Computed values

Q: What does r2SCAN give for Na2TeO4 [C2/m]?
A: The cell volume per atom is 12 A^3/atom.
In experiments on Na2TeO4 (Pbcn), the volume is 13.22 Å³/atom (diffraction).

Task: estimate the r2SCAN+rVV10 result for orthorhombic CuTh₂N₃ [Immm, orthorhombic].
Answer: net magnetization 0.0 μB/atom